First-principles data

crystal  space group  system  functional  cell volume per atom [Å³ per atom]  experimental value
C1 N2 Ti2 V1  Imm2, No. 44  -  PET-OMAD-S (machine-learned potential)  9.2  -
Ca1 Cs1 I3  Cmcm, No. 63  -  GGA-PBEsol  42.3  -
C4 Si1 Ta1 V2  P3m1, No. 156  -  HISS  11.5  -
Bi1 Pb2 Sr1  P4/mmm, No. 123  biaxially strained by -1.6% in the (110) plane  OFR2  30.2  -
Ba1 Mg2 O8 P2  P-3, No. 147  -  r²SCAN  15.3  -
P1 Sb3 Sc4  Cmmm, No. 65  -  r²SCAN  23.7  -
Ca2 Ga1 N1 Pt1  P4/mmm, No. 123  -  vdW-DF3-opt1  18.7  -
Ca1 Cu2 S4 Si1  I-42m, No. 121  [100] axis strained uniaxially by -0.8%  BLYP  21.4  -
Hf1 Pt4 Se9 Te1  P3m1, No. 156  -  r2SCAN+rVV10  22.4  -
C1 Mo2 Si2 Sr1  P4/mmm, No. 123  -  MACE-MPA-0 (machine-learned potential)  16.8  -
Ag1 O4 P1 Zn1  I-4, No. 82  biaxially strained by -1.6% in the (001) plane  r²SCAN  14.1  unstrained Ag1 O4 P1 Zn1 (P21/c): volume 14.08 Å³/atom (296 K, diffraction)
Br3 Cl1 V1  Pmn21, No. 31  at 1 gigapascals  r2SCAN+rVV10  29.3  -
Al1 B1 Ga1 In1 P4  Pm, No. 6  -  GGA-PBEsol  19.0  -
Hg3 Mg1 O4  Cmmm, No. 65  -  LDA  12.6  -
Ca1 Ge2 Sc1  Amm2, No. 38  -  MACE-MPA-0 (machine-learned potential)  21.8  -
C6 Si5 Sn1  Pmm2, No. 25  -  GGA-PBEsol  11.1  -